| formula | symmetry | theory | remark | result | experiment |
|---|---|---|---|---|---|
| BGSe (BaGa4Se7) | Pc, No. 7 | r²SCAN and r²SCAN+rVV10 | - | electronic permittivity 6.36; ionic permittivity 6.94; refractive index 2.52; birefringence 0.080; reflectance below the gap 0.187; electronic polarisability 48.1 Å³ per formula unit | refractive index 2.6436 (at 587.5 nm, middle principal value, 298 K, prism) |
| MgCoGe2O6 | P-1, No. 2 | DFT-HSE06 | - | electronic permittivity 3.38; refractive index 1.84; birefringence 0.040; reflectance below the gap 0.087; electronic polarisability 11.6 Å³ per formula unit | - |
| GaGeMoO6 | P4_2nm, No. 102 | r²SCAN+U and HSE06 | - | electronic permittivity 5.14; ionic permittivity 19.5; refractive index 2.27; birefringence 0.164; reflectance below the gap 0.151; electronic polarisability 12.6 Å³ per formula unit | - |
| strontium dioxide (SrO2) | C2/c, No. 15 | DFT-HSE06 | - | electronic permittivity 2.91; refractive index 1.71; birefringence 0.128; reflectance below the gap 0.068; electronic polarisability 4.18 Å³ per formula unit | - |
| barium strontium manganese selenide BaSr2MnSe4 | Cmcm, No. 63 | DFT-HSE06 | - | electronic permittivity 4.98; refractive index 2.23; birefringence 0.026; reflectance below the gap 0.145; electronic polarisability 32.6 Å³ per formula unit | - |
| Mg3Fe3(PO4)4 | P1, No. 1 | r²SCAN+U and HSE06 | - | electronic permittivity 2.59; ionic permittivity 3.34; refractive index 1.61; birefringence 0.043; reflectance below the gap 0.054; electronic polarisability 26.8 Å³ per formula unit | - |
| La4MnOS6 | P6_3mc, No. 186 | DFT-HSE06 | - | electronic permittivity 6.31; refractive index 2.51; birefringence 0.023; reflectance below the gap 0.185; electronic polarisability 41.0 Å³ per formula unit | - |
| SiPN3 | P2_1, No. 4 | DFT-r2SCAN | - | electronic permittivity 3.94; ionic permittivity 3.69; refractive index 1.98; birefringence 0.119; reflectance below the gap 0.109; electronic polarisability 6.62 Å³ per formula unit | - |
| K2ZrGe2O7 | C2/c, No. 15 | DFT-HSE06 | - | electronic permittivity 3.07; refractive index 1.75; birefringence 0.065; reflectance below the gap 0.075; electronic polarisability 16.9 Å³ per formula unit | - |
| BiNiSbO6 | P4_2nm, No. 102 | DFT-HSE06 | - | electronic permittivity 4.97; refractive index 2.23; birefringence 0.112; reflectance below the gap 0.145; electronic polarisability 14.5 Å³ per formula unit | - |
| aluminum ruthenium oxide AlRuO4 | P2_1/c, No. 14 | DFT-HSE06 | - | electronic permittivity 7.52; refractive index 2.74; birefringence 0.325; reflectance below the gap 0.217; electronic polarisability 9.61 Å³ per formula unit | - |
| rock-salt strontium monosulfide | - | r²SCAN and r²SCAN+rVV10 | - | electronic permittivity 4.29; ionic permittivity 5.89; refractive index 2.07; birefringence 0.000; reflectance below the gap 0.122; electronic polarisability 6.80 Å³ per formula unit | electronic permittivity 4.4 (rock-salt), refractive index 2.107 (at 589 nm, 298 K) |
| strontium bismuth tantalum oxide (SrBi2Ta2O9) | I4/mmm, No. 139 | DFT-r2SCAN | has imaginary modes | electronic permittivity 5.46; refractive index 2.34; birefringence 0.099; reflectance below the gap 0.161; electronic polarisability 26.9 Å³ per formula unit; highest polar longitudinal frequency 784 cm-1 | SrBi2Ta2O9 (Cmc21): electronic permittivity 5.3, refractive index 2.25 (film, at 1064 nm) |
| Gd2SnS5 | Pbam | DFT-HSE06 | - | electronic permittivity 8.21; refractive index 2.87; birefringence 0.127; reflectance below the gap 0.233; electronic polarisability 28.6 Å³ per formula unit | - |
| silver tantalum fluoride AgTa2F12 | P-1, No. 2 | r²SCAN+rVV10 and HSE06 | - | electronic permittivity 2.36; ionic permittivity 3.52; refractive index 1.54; birefringence 0.084; reflectance below the gap 0.045; electronic polarisability 15.6 Å³ per formula unit | - |
| barium gallium antimonide BaGaSb | P3m1, No. 156 | DFT-HSE06 | - | electronic permittivity 18.9; refractive index 4.35; birefringence 0.955; reflectance below the gap 0.392; electronic polarisability 19.5 Å³ per formula unit | - |